First-principles data

ZrO2 (Pnma), (010) surface, 3.4 Å film; PBE0@PBE; calculated energy band gap: 7.11 eV [lab value: ZrO2 (phase not stated): band gap 5.8 eV (gate oxide)]
In3Sb3Se2STe6, 2D form; HSE06; calculated energy band gap: 1.03 eV
NbPSe (Immm); r²SCAN; calculated energy band gap: 0.00 eV
lithium bromide (LiBr), slab cut parallel to the (001) plane, thickness of about 14 Å, with substitution of the outermost Li by Ag; r²SCAN; calculated energy band gap: 1.67 eV
EuAl4 (I4/mmm); r²SCAN; calculated energy band gap: 0.00 eV
Sn2GeZnO4 (Pm), 2D form, N = 2 layers; HSE06@PBE; calculated energy band gap: 1.85 eV
ordered Al0.75In0.25Sb (P-43m); GW (G0W0@PBEsol); calculated energy band gap: 1.31 eV
Al6P3As2Sb (C2), (100) surface, 18.0 Å thick; HSE03; calculated energy band gap: 1.25 eV
ordered GeS0.5Se0.5 (Pmc21), 2D form, N = 2 layers; rev-vdW-DF2; calculated energy band gap: 1.16 eV [lab value: bulk GeS0.5Se0.5 (alloy, Pnma): band gap 1.28 eV (optical absorption)]
HfGeSi4N8 (P1); AM05; calculated energy band gap: 2.41 eV
Cd4SSeTe2 (Cm); HSE06@PBE; calculated energy band gap: 0.83 eV
ordered Si0.5Ge0.5 (R-3m); HSE06; calculated energy band gap: 1.01 eV [lab value: Si0.5Ge0.5 (alloy, amorphous): optical gap 1.45 eV (film, hydrogenated a-Si,Ge:H, about 50 at.% Ge, glow discharge, Tauc plot)]
bismuth telluride (Bi2Te3) (R-3m), 2D form, 1 layer thick; HSE06; calculated energy band gap: 1.52 eV [lab value: Bi2Te3 (rhombohedral tetradymite, R-3m): band gap 0.14 eV (film, 10 layers, 300 K, ARPES)]
BN (P-6m2), sheet, 2 layers; HSE06; calculated energy band gap: 5.71 eV [lab value: BN (P-6m2): optical gap 5.83 eV (film, 1 layer, UV-vis absorption)]
MgAs2O6 (P42/mnm), (100) surface, 8.9 Å thick; HSE06@PBE; calculated energy band gap: 3.45 eV
ordered Mg0.5Zn0.5GeO3 (C2/c); r²SCAN; calculated energy band gap: 3.12 eV